DFT results

| Compound | Space group | System | Functional | Remark | Calculated minimum direct energy gap [eV] | lab value |
|---|---|---|---|---|---|---|
| rhombohedral NaBiO3 | No. 161 | started as R3c | LDA | - | 0.577 | - |
| orthorhombic ordered In0.5Al0.5N | No. 31 | on the lattice of GaAlN2 | PBE0@PBE | - | 3.430 | In0.5Al0.5N (alloy, wurtzite, P63mc): optical gap 2.56 eV (film, sputtered on sapphire, degenerate n-type 10^20-10^21 cm-3, Burstein-Moss shifted) |
| trigonal Ge2Sc2Te5 | No. 164 | - | GW (G0W0 from PBE) | - | 1.027 | - |
| cubic LaPbAlTiO6 | No. 216 | +1% uniaxial strain along [001] | HSEsol | - | 4.244 | - |
| Ruddlesden-Popper Ba2ZrO4 | No. 139 | - | HSE06@PBE | - | 5.127 | - |
| Sn2HfGeSi2N8 | Cm | - | HSE06@PBE | - | 2.201 | - |
| hexagonal Cs2YAsSe | No. 187 | +2% biaxial strain in the (0001) plane | PBE0 | doubtful: the step to a band edge, which was taken from another method's bands, may not hold here | 1.259 | - |
| cubic CsGeI3 | - | - | LDA | - | 0.520 | CsGeI3 (R3m): band gap 1.6 eV |
| trigonal ordered AlTe0.5Se0.25S0.25 | No. 156 | - | PBE+D4 | - | 1.268 | - |
| Zr3Hf3N8 | Imm2 | - | HSE06 | - | 1.922 | - |
| MgZnSn2O6 | R3 | at 2 GPa | HSE06@PBE | - | 3.956 | - |
| trigonal SrMg2P2 | No. 164 | - | GW (G0W0 from PBE) | - | 2.975 | - |
| monoclinic Pb3ZrSn2O9 | No. 8 | on the lattice of Pb3ZrTi2O9 | GGA-PBE | - | 2.880 | - |
| monoclinic CdAlGaS4 | No. 3 | +2% uniaxial strain along [100], other dimensions held | GGA-PBE | - | 2.320 | - |
| Na2LiS3 | Amm2 | +1% biaxial strain in the (001) plane | HSE06 | - | 2.754 | - |
| Mg2ZnO3 | P3m1 | -0.8% biaxial strain in the (0001) plane | PBEsol+D3 | - | 1.918 | - |